How well do first-principles methods describe Nd2Cu(SO4)2(TeO3)2 (P-1)?

Volume
- experiment: 14.09 Å³/atom (298 K, diffraction)
- calculated, r²SCAN+U: 14.15 Å³/atom
- calculated, r²SCAN: 14.13 Å³/atom